Computed values

Calculations on Ni3S2 in R32 (+3% biaxial strain in the (0001) plane, other dimensions held) with DFT (PBE) yield a calculated energy band gap of 0.00 eV. Measurements on unstrained Ni3S2 (R32) find a band gap of 0 eV (a metal, no gap). With PET-OMat-S (machine-learned potential), we obtain for TaW4Mo3 in Cmmm (+2% uniaxial strain along [010]) a mean atomic volume of 16.4 Å^3/atom. Calculations on B1 TlCl with PBE+SOC yield a calculated E<sub>g</sub> (direct) of 2.369 eV. In the lab, TlCl (CsCl structure, Pm-3m) shows a smallest direct gap of 3.41 eV (4.2 K, X6+ to X6-). Calculations on ordered Hf<sub>0.5</sub>Zr<sub>0.5</sub>SiO<sub>4</sub> in No. 119 with DFT (PBE) yield a calculated energy band gap of 4.70 eV. Calculations on TlInSe<sub>2</sub> in No. 140 with DFT (r2SCAN) yield a K<sub>0</sub> of 28 GPa. With DFT (PBEsol), we obtain for Pb<sub>2</sub>BiAsO<sub>6</sub> in No. 123 a mean density of states in a window of roughly ±0.2 eV centred on E<sub>F</sub> of 0.163 states/eV per atom. With rev-vdW-DF2, we obtain for TiWTe<sub>4</sub> in No. 187 a mass density of 7.767 g/cm^3, an average nearest-neighbor distance ⟨d<sub>NN</sub>⟩ of 2.763 angstrom, an a of 3.635 angstrom and an average Ti-site bond length (6 nearest neighbors) of 2.769 angstrom. With r²SCAN+D4, we obtain for In<sub>2</sub>NAs in No. 156 (on the lattice of In2NP) a mean density of states in a window of roughly ±0.2 eV centred on E<sub>F</sub> of 0.140 states/eV per atom. Calculations on KZnF<sub>3</sub> fluoroperovskite (-0.8% uniaxial strain along [001]) with DFT (r2SCAN) yield a calculated E<sub>g</sub> (direct) of 6.639 eV. Calculations on Ti3Ta3C4Si2 in P3m1 with DFT (PBEsol) yield a mean density of states in a window of roughly ±0.4 eV centred on E<sub>F</sub> of 0.368 states/eV per atom. With PET-OMat-S (machine-learned potential), we obtain for Cd<sub>4</sub>SnSe<sub>5</sub> in No. 139 a softest optical mode frequency at q = 0 (negative if unstable) of 30.58 cm-1. With DFT (PBEsol), we obtain for L10 MnGa (+1.5% biaxial strain in the (001) plane, other dimensions held) (remark: doubtful) an energy relative to the unstrained structure of 6.106 meV/atom. With HSE06@PBE, we obtain for Ba<sub>2</sub>ZnWO<sub>6</sub> in No. 225 (-1.2% uniaxial strain along [110]) a calculated energy band gap of 4.84 eV. With LAK, we obtain for Cr<sub>4</sub>AlPbC<sub>2</sub> in No. 187 (on the lattice of Cr4AlGeC2) a calculated energy band gap of 0.00 eV. Calculations on AuZn<sub>2</sub>Ge<sub>2</sub> in No. 37 with DFT (PBE) yield a mean atomic volume of 18.6 Å^3/atom. With DFT (PBE), we obtain for osbornite (TiN) an elastic constant C<sub>44</sub> of 163.7 GPa, a Hill-averaged Poisson ratio of 0.226, an isotropic aggregate V<sub>P</sub> of 9.945 km s⁻¹, an aggregate shear-wave velocity V<sub>S</sub> of 5.917 km s⁻¹ and an elastic-constant Debye temperature T<sub>D</sub> of 917.1 K. Measurements on it find a C44 of 163 GPa (cubic), a Poisson's ratio of 0.19 (polycrystal, 298 K), a longitudinal speed of sound of 9.4 km/s (Brillouin scattering), a transverse speed of sound of 5.72 km/s (Brillouin scattering) and a Debye temperature of 636 K (B1, calorimetric, computed per mole of metal atoms, not per mole of all atoms, low-temperature specific heat).